Computed values

Zn4Cu3Ca2 [Fmmm, #69] by r2SCAN -> nearest-neighbour spacing d(Cu–Cu) 2.55 angstrom, Cu–Zn nearest-neighbor distance 2.57 angstrom, Ca–Zn nearest-neighbor distance 3.00 angstrom
AuCu4Gd [F-43m, #216] by r2SCAN -> net spin moment 1.22 μB per atom
Mg5AuZn4 [P4/mmm] by r2SCAN -> Mg–Au nearest-neighbor distance 2.81 angstrom, Mg–Zn nearest-neighbor distance 2.83 angstrom
Pt2Sc5 [Ibam, #72] by r2SCAN -> worst-axis ρ0λ 32.2 ×10⁻¹⁶ Ω m²
Rh4TaMg3 [R-3m, #166] by r2SCAN -> Ta–Rh nearest-neighbor distance 2.59 angstrom, Mg–Rh nearest-neighbor distance 2.65 angstrom
NdCrO4Cl [C2/m] by HSE06 (remark: 4f levels left out) -> theoretical smallest valence-to-conduction band separation at the same k-point 3.05 eV
MnLaGe3 [Cmmm, #65] by r2SCAN -> worst-axis ρ0λ 109 ×10⁻¹⁶ Ω m²
CoCs2Cl4 [Pnma, #62] by r2SCAN+U+rVV10 -> maximum local spin magnetic moment μ_spin within a sphere 2.56 μB, ΔE (lowest non-altermagnetic order minus lowest altermagnetic order) -0.6 meV per magnetic atom; vs lab value: ordered moment 1.7 μB (for Co, give or take 0.4, at 0.08 K, by neutron diffraction, on a single crystal)
Li2Cr2O7·2H2O [Cc, #9] by r2SCAN -> me* (5° from [101]) 8.1 m₀
Ag7Cu2 [I4/mmm, #139] by r2SCAN -> imaginary part of the interband dielectric function at 0.5 eV 13, imaginary part of the interband dielectric function at 0.75 eV 4.7, imaginary part of the interband dielectric function at 1 eV 1.6, imaginary part of the interband dielectric function at 1.25 eV 0.75, imaginary part of the interband dielectric function at 1.5 eV 0.47, imaginary part of the interband dielectric function at 2 eV 1.1
EuNa3Br6 [R3, #146] by r2SCAN+rVV10 shifted to the HSE06 gap -> real part of the refractive index at 589 nm with the electric field perpendicular to c 1.67, c-axis refractive index at 589 nm 1.40
RbSi [I41/acd, #142] by r2SCAN -> 11 component of the elastic stiffness tensor in Voigt notation 28.0 GPa, 12 component of the elastic stiffness tensor in Voigt notation 11.2 GPa, 13 component of the elastic stiffness tensor in Voigt notation 11.1 GPa, 33 component of the elastic stiffness tensor in Voigt notation 31.1 GPa, 44 component of the elastic stiffness tensor in Voigt notation 10.5 GPa, 66 component of the elastic stiffness tensor in Voigt notation 11.4 GPa
DyHg2 [P6/mmm] by r2SCAN (remark: 4f levels left out) -> N(EF) with SOC 0.51 per eV per atom
InZnPt2Ba [I-4m2, #119] by r2SCAN -> In 5s orbital occupancy per atom 1.5, occupied In 5s band center relative to the Fermi level -5.78 eV, In 5p orbital occupancy per atom 2.3, occupied In 5p band center relative to the Fermi level -3.49 eV
C13H18N2O5 [P-1, #2] by r2SCAN+rVV10 -> theoretical smallest valence-to-conduction band separation at the same k-point 3.29 eV
Ta6InSb [Pm-3] by r2SCAN -> Ta 5d orbital occupancy per atom 4.1, occupied Ta 5d band center relative to the Fermi level -1.88 eV, In 5s orbital occupancy per atom 1.0, occupied In 5s band center relative to the Fermi level -6.87 eV, In 5p orbital occupancy per atom 2.6, occupied In 5p band center relative to the Fermi level -2.89 eV
Ga2AgAsSe2 [I-4m2, #119] by r2SCAN+rVV10 -> splitting of the top two valence bands 0.00 eV
BiBa4AsBr2 [P2/m, #10] by r2SCAN shifted to the HSE06 gap + spin-orbit coupling -> theoretical energy difference ΔE (absorption onset minus band gap) 0.17 eV, photon energy hν at the 10 per micron onset of direct absorption 1.95 eV, direct optical absorption coefficient α at λ = 589 nm 13 per μm, ideal solar conversion efficiency of a 0.5 micron thick PV cell without phonon-assisted absorption 27.4 %
Ir2TaTiY [I-4m2, #119] by r2SCAN -> 11 component of the elastic stiffness tensor in Voigt notation 247 GPa, 12 component of the elastic stiffness tensor in Voigt notation 126 GPa, 13 component of the elastic stiffness tensor in Voigt notation 137 GPa, 33 component of the elastic stiffness tensor in Voigt notation 247 GPa, 44 component of the elastic stiffness tensor in Voigt notation 45.1 GPa, 66 component of the elastic stiffness tensor in Voigt notation 66.4 GPa
ZrAc2CaO6 [P21/c, #14] by r2SCAN -> Vzz at the Zr nucleus 2.31 ×10²¹ V/m², (Vxx − Vyy)/Vzz at the Zr site 0.90, magnitude of the Zr quadrupole coupling constant 9.81 MHz, highest nuclear quadrupole resonance frequency of zirconium 2.64 MHz
fcc RhH by r2SCAN -> spectral reflectance R(λ) at 450 nm 49 %, spectral reflectance R(λ) at 550 nm 67 %, spectral reflectance R(λ) at 633 nm 68 %, spectral reflectance R(λ) at 650 nm 68 %
Rh3Co13 [P-6m2, #187] by r2SCAN -> Co 3d orbital occupancy per atom 7.7, occupied Co 3d band center relative to the Fermi level -2.84 eV, Rh 4d orbital occupancy per atom 8.4, occupied Rh 4d band center relative to the Fermi level -3.22 eV
Er11In6Si4 [I4/mmm] by r2SCAN -> Er 5d projected DOS at the Fermi level (states/eV per Er atom) 0.51, In 5s projected DOS at the Fermi level (states/eV per In atom) 0.024, In 5p projected DOS at the Fermi level (states/eV per In atom) 0.42, Si 3p projected DOS at the Fermi level (states/eV per Si atom) 0.13
Na2IrH5 [Pnma] by r2SCAN -> formation energy -0.40 eV atom⁻¹
Ni3B [Pnma] by r2SCAN -> DOS at the Fermi level 0.65 per eV per atom
GaZn2Mg [Cmcm, #63] by r2SCAN -> 44 component of the elastic stiffness tensor in Voigt notation 55.7 GPa, 55 component of the elastic stiffness tensor in Voigt notation 42.1 GPa, 66 component of the elastic stiffness tensor in Voigt notation 22.3 GPa
C11H11NO2 [P21] by r2SCAN+rVV10 -> K0 13 GPa
LaCsSe4 [P4/nbm, #125] by r2SCAN+rVV10 -> cell volume per atom 31.4 Å³/atom
IrPdTe6 [R-3, #148] by r2SCAN+rVV10 -> crystal density 8.74 g/cc
thiospinel CuIr2S4 [Fd-3m] by r2SCAN -> DOS at the Fermi level 0.56 per eV per atom
ferrosilite (FeSiO3) [Pbca, #61] by r2SCAN+U -> Si–O nearest-neighbor distance 1.60 angstrom, Fe–O nearest-neighbor distance 1.99 angstrom
HgCN2 [P21/c, #14] by r2SCAN+rVV10 shifted to the HSE06 gap -> refractive index n (λ → ∞) 2.11, high-frequency dielectric constant 4.46, index of refraction n for 589 nm light 2.19, static electronic birefringence 0.697, birefringence value (Δn) at λ = 589 nm 0.782, Abbe number Vd 20